DFT (PBEsol) predicts that Al1 Eu1 P2 Zn1 (space group Cm, monoclinic) (remark: doubtful: it includes the strain energy of another functional's geometry) has an energy relative to the P21/m ordering of -3.105 meV per atom. PET-OMAD-S (machine-learned potential) predicts that Ag13 Mg3 (space group P4mm, tetragonal) has a lowest zone-centre optic mode frequency (negative when imaginary) of 45.35 cm^-1. DFT (PBE) predicts that C49 TiSi2 (space group Cmcm) (+0.5% biaxial strain in the (010) plane) has a cell length a of 3.564 Å, a lattice constant b of 13.51 Å, a c-axis lattice parameter of 3.596 Å, a mass density of 3.990 g/cm³, a mean NN distance of 2.513 Å and a shortest Si–neighbor distance in the first coordination shell of 2.407 Å. Experiment gives TiSi2 (Cmcm) a = 3.55, b = 13.49, c = 3.55 Å (film, X-ray diffraction, on the paper's own axes). Experiment gives unstrained TiSi2 (C49, Cmcm) a density of 3.9 g/cm³. DFT (PBE) predicts that Pt1 Se6 Sn1 Zr1 (space group R3, rhombohedral) has a hole eff. mass (directional harmonic avg.) of 0.409 m_e. LDA (VWN) gives a 2D slab of Se1 Te1 Zr1 a calculated band-gap energy of 0.00 eV. DFT (PBE) predicts that Co2 Mn1 Pd1 (space group P4mm, tetragonal) has an electronic DOS in a window of about ±0.2 eV centered on the Fermi energy of 0.713 states/eV per atom, an average electron speed at the Fermi level of 3.092 10⁵ m/s, a DOS spin polarization near E$_{F}$ of -48.81 % and a highest spin magnetic moment among all atomic sites of 3.438 μ_B. DFT (PBE) predicts that Ba2 O6 Sn1 Ti1 (space group P4/mmm, tetragonal) (relaxed from a Pmm2 structure) has a relative energy E$_{rel}$ (reference: P4/mmm structure) of 0.03 meV per atom. PET-OMAD-S (machine-learned potential) gives ordered Pt$_{2}$Ge$_{1.5}$Si$_{1.5}$ (space group P-6m2, hexagonal) (uniaxial strain ε = +2% along [11-20]) an energy relative to the unstrained structure of 1.688 meV per atom and a σ$_{uniaxial}$ (tensile > 0) of 1.580 GPa. DFT (PBE) gives scandium tantalate (ScTaO$_{4}$) (space group Cmmm, orthorhombic) a bulk modulus K of 187 GPa. r2SCANh predicts that N11 Sc3 Si6 (space group P4bm, tetragonal) has a calculated band-gap energy of 3.57 eV. PW91 gives ordered In$_{0.5}$Ga$_{0.25}$Al$_{0.25}$Sb$_{0.25}$As$_{0.75}$ (space group Pmm2, orthorhombic) (uniaxial strain ε = +1% along [010]) a volume per atom of 28.1 Å³/atom. DFT (PBE) gives zinc silicate phase II (under biaxial strain of -2% in the (001) plane) a cell length a of 6.980 Å, a c-axis lattice parameter of 6.692 Å, a mass density of 4.540 g/cm³, a mean NN distance of 1.746 Å, a shortest O–neighbor distance in the first coordination shell of 1.653 Å and a distance from O to its farthest first-shell neighbor of 1.653 Å. In experiments on unstrained Zn2SiO4 (I-42d), a = 7.007, c = 6.464 Å (diffraction structure refinement). In experiments on unstrained Zn2SiO4 (willemite, R-3), the density is 4 g/cm³. r2SCAN meta-GGA gives CuCoAl (space group Pmmm) an electronic DOS in a window of about ±0.2 eV centered on the Fermi energy of 0.565 states/eV per atom and an average electron speed at the Fermi level of 4.849 10⁵ m/s. DFT (PBEsol) predicts that ordered AlP$_{0.5}$As$_{0.5}$ (space group R3m, rhombohedral) has a stiffness matrix element C13 of 42.20 GPa, a stiffness matrix element C33 of 153.4 GPa, a stiffness matrix element C44 of 37.39 GPa, a ν (Hill average) of 0.273, an empirical Vickers hardness estimate of 6.415 GPa and a longitudinal wave velocity of the polycrystalline aggregate of 6.659 km/s. PBE+D3 gives I1 La1 Na1 P1 (space group P4/mmm, tetragonal) (lattice fixed to that of NaLaAsI) a bulk modulus K of 40 GPa. DFT (PBEsol) gives Ba1 Hf1 O6 Pb1 Sr1 (space group P4$_{2}$/mmc, tetragonal) a mass density of 7.991 g/cm³, a mean NN distance of 2.244 Å, a cell length a of 5.915 Å, a c-axis lattice parameter of 8.395 Å and a mean distance between the lead site and the 6 closest atoms of 2.124 Å.